Computed values

formula	symmetry	experiment	method	result
V₂NaO₄	C2/c	-	HSE	lattice parameter along the a axis 11.849 angstrom; lattice parameter b 5.792 angstrom; cell length c 5.041 angstrom; β angle 107.21 deg
palladium(II) selenide	P4₂/mbc	a = 11.565, c = 6.998 Å	revPBE	lattice parameter along the a axis 11.847 angstrom; cell length c 7.169 angstrom
boron carbide	Cm	-	revPBE	lattice parameter along the a axis 8.816 angstrom; lattice parameter b 5.630 angstrom; cell length c 5.081 angstrom; β angle 118.86 deg
gadolinium cuprate	I4/mmm	a = 3.892, c = 11.878 Å (295 K, X-ray diffraction)	RPBE	lattice parameter along the a axis 3.947 angstrom; cell length c 12.119 angstrom
KZn₄B₃O₉	P2/c	-	AM05	lattice parameter along the a axis 6.970 angstrom; lattice parameter b 5.002 angstrom; cell length c 12.650 angstrom; β angle 93.98 deg
cervantite (antimony tetroxide)	-	a = 5.456, b = 4.814, c = 11.787 Å (diffraction, on the paper's own axes)	LDA	lattice parameter along the a axis 5.415 angstrom; lattice parameter b 4.790 angstrom; cell length c 11.676 angstrom
B2 RuTi	-	a = 3.06 Å (CsCl type)	revPBE+D3	lattice parameter along the a axis 3.029 angstrom
α-MoSi2	I4/mmm	a = 3.2, c = 7.861 Å (tetragonal CaC2 type)	B3LYP	lattice parameter along the a axis 3.238 angstrom; cell length c 7.870 angstrom
InSb₂Se₄Br	C2/m	a = 20.772, b = 4.002, c = 11.939 Å (293 K, X-ray diffraction, on the paper's own axes)	LDA	lattice parameter along the a axis 20.435 angstrom; lattice parameter b 3.969 angstrom; cell length c 11.656 angstrom; β angle 118.65 deg
Tl₃AsS₄	Pnma	a = 8.894, b = 10.855, c = 9.079 Å (diffraction, on the paper's own axes)	r²SCAN	lattice parameter along the a axis 9.052 angstrom; lattice parameter b 10.965 angstrom; cell length c 9.199 angstrom
stibnite Sb2S3	Pnma	a = 11.311, b = 3.836, c = 11.229 Å (diffraction, on the paper's own axes)	r²SCAN	lattice parameter along the a axis 11.858 angstrom; lattice parameter b 3.845 angstrom; cell length c 11.404 angstrom
EuO	Fm-3m	a = 5.14 Å (NaCl type, 298 K)	GGA-PBE	lattice parameter along the a axis 5.062 angstrom
Be4Si2O7(OH)2	Cmc21	a = 8.713, b = 15.268, c = 4.568 Å (diffraction, on the paper's own axes)	HSEsol	lattice parameter along the a axis 8.661 angstrom; lattice parameter b 15.134 angstrom; cell length c 4.540 angstrom
thorium oxytelluride	P4/nmm	a = 4.12, c = 7.56 Å (PbFCl type, X-ray diffraction)	rev-vdW-DF2	lattice parameter along the a axis 4.134 angstrom; cell length c 7.584 angstrom
Heusler SnVNi₂	-	a = 6.04 Å (L2_1)	revPBE+D3	lattice parameter along the a axis 5.947 angstrom
C14 Os₂Sc	-	a = 5.179, c = 8.484 Å (C14)	BLYP	lattice parameter along the a axis 5.279 angstrom; cell length c 8.645 angstrom
alpha-Cd3P2	P42/nmc	a = 8.746, c = 12.28 Å (tetragonal)	GGA-PBE	lattice parameter along the a axis 8.864 angstrom; cell length c 12.449 angstrom
ThSi2	P6/mmm	a = 4.136, c = 4.126 Å (AlB2 type, high-temperature phase)	vdW-DF-cx	lattice parameter along the a axis 4.109 angstrom; cell length c 4.129 angstrom
C15b Ni₅Zr	-	a = 6.708 Å (powder, X-ray diffraction)	RPBE	lattice parameter along the a axis 6.763 angstrom
trirutile cobalt antimonate	-	a = 4.649, c = 9.276 Å (powder, neutron diffraction)	PBE0	lattice parameter along the a axis 4.665 angstrom; cell length c 9.283 angstrom
LiNb3O8	P21/c	a = 7.456 Å (powder X-ray diffraction, on the paper's own axes)	r2SCAN+rVV10	lattice parameter along the a axis 7.453 angstrom; lattice parameter b 5.007 angstrom; cell length c 15.258 angstrom; β angle 107.42 deg
lithium nitrate	R3̄c	a = 4.692, c = 15.215 Å (single crystal, single-crystal X-ray diffraction)	GGA-PBEsol	lattice parameter along the a axis 4.691 angstrom; cell length c 14.954 angstrom
diamond cubic tin	-	a = 6.489 Å (α (gray tin, diamond cubic), 298 K)	HSEsol	lattice parameter along the a axis 6.486 angstrom
RhLa	Cmcm	-	HSE	lattice parameter along the a axis 3.968 angstrom; lattice parameter b 11.344 angstrom; cell length c 4.181 angstrom
terbium diboride	P6/mmm	a = 3.29, c = 3.878 Å (AlB2 type)	BEEF-vdW	lattice parameter along the a axis 3.301 angstrom; cell length c 3.906 angstrom
cadmium thiogallate (CdGa₂S₄)	-	a = 5.577, c = 10.08 Å (thiogallate)	PBE0	lattice parameter along the a axis 5.604 angstrom; cell length c 10.258 angstrom
barium iridate	Pm3̄m	a = 4.101 Å (diffraction)	BEEF-vdW	lattice parameter along the a axis 4.080 angstrom
auricupride (AuCu₃)	-	a = 3.76 Å (AuCu3 type (L1_2))	r2SCAN+rVV10	lattice parameter along the a axis 3.717 angstrom
zinc antimonate	P4₂/mnm	a = 4.66, c = 9.24 Å (tetragonal)	r2SCAN+D4	lattice parameter along the a axis 4.668 angstrom; cell length c 9.279 angstrom
AgTi₂	I4/mmm	a = 2.96, c = 11.85 Å (MoSi2 type (C11b), converted to the accepted unit cell)	LAK	lattice parameter along the a axis 2.965 angstrom; cell length c 12.337 angstrom
CdI2-type titanium dichloride	P3̄m1	a = 3.561, c = 5.875 Å	r2SCAN+D3	lattice parameter along the a axis 3.573 angstrom; cell length c 5.881 angstrom
GaGd₄SbS₉	Aea2	a = 13.573, b = 13.896, c = 14.098 Å (293 K, diffraction, on the paper's own axes)	B3LYP	lattice parameter along the a axis 13.764 angstrom; lattice parameter b 14.338 angstrom; cell length c 14.571 angstrom